Simulation summary

At the PBE level, ordered Sn0.5Si0.5O2 [P2_1] (uniaxial strain ε = +3% along [010]) (remark: doubtful) shows a hole mass (harmonic mean over directions) of 4.410 m_e.
According to r2SCAN, PtCu4 [Immm] has a density of states within about 0.2 eV of the Fermi level of 0.339 states/eV per atom.
According to PW91+U, 6H-ZnS (initial space group P63mc) (remark: doubtful: it includes the strain energy of another functional's geometry) has an energy relative to the R3m structure of -0.30 meV/atom.
At the vdW-DF-cx level, t-Se (under biaxial strain of -2.4% in the (10-10) plane) shows an energy relative to the unstrained cell of 6.094 meV/atom and a mean in-plane stress, positive in tension of -1.610 GPa.
At the PBEsol level, Zr3Ta3Al2C4 [P3m1] shows a volume of 14.3 Å³/atom.
At the MACE-MPA-0 (machine-learned potential) level, tetragonal CaCl2 (under 6 GPa) shows a volume of 25.4 Å³/atom. In the lab, CaCl2 (Pnnm) at ambient pressure shows a volume of 28.09 Å³/atom (diffraction).
At the PBE level, kyanite (Al2SiO5) [P-1] (uniaxial strain ε = +1% along [001]) shows a longest distance from O to its first shell of neighbours of 2.021 Å and a mean transverse strain of -0.241 %.
According to PBEsol, PtAg [P-6m2] (uniaxial strain ε = +0.75% along [0001]) has a density of states within about 0.2 eV of the Fermi level of 0.388 states/eV per atom, a mean Fermi velocity of 8.765 10⁵ m/s, an energy relative to the unstrained cell of 0.445 meV/atom and a uniaxial stress, positive in tension of 1.743 GPa.
According to PBEsol, Nb3Te4 [P6_3/m] (under biaxial strain of +1.5% in the (0001) plane) has a density of states within about 0.4 eV of the Fermi level of 0.432 states/eV per atom.
According to PET-OMat-S (machine-learned potential), InBSbAs [P3m1] has a shear modulus (Hill average) of 32.09 GPa, a Young's modulus (Hill average) of 81.80 GPa, an elastic constant C11 of 97.79 GPa, an elastic constant C12 of 37.43 GPa, an elastic constant C13 of 32.27 GPa and an elastic constant C33 of 152.3 GPa.
According to revPBE, wurtzite SiGe [P63mc] has a volume of 22.4 Å³/atom.
According to SevenNet-0+D3(BJ) (machine-learned potential), NaBiTi2O6 [R3] (under 4 GPa) has an enthalpy relative to the P4mm structure of -28.53 meV/atom.
At the PET-OMAD-S (machine-learned potential) level, L12 Au3Cu (uniaxial strain ε = +2% along [001]) shows a lowest optical phonon at the zone centre (negative if imaginary) of 81.24 cm⁻¹.
According to LDA, In3GaNSb3 [Pmm2] (remark: doubtful: it includes the strain energy of another functional's geometry) has an energy of formation of 0.09 eV/atom.
According to rVV10, 1T-VS2 [P-3m1] has a density of 3.605 g/cm³, a mean distance to the nearest neighbour of 2.374 Å, a lattice constant a of 3.244 Å, a lattice constant c of 5.817 Å and a mean distance from the V site to its 6 nearest neighbours of 2.374 Å. In the lab, VS2 (P-3m1) shows a = 3.23 Å.
According to HSE06, LaScGa2O6 [I-42m] has a theoretical band gap of 4.75 eV.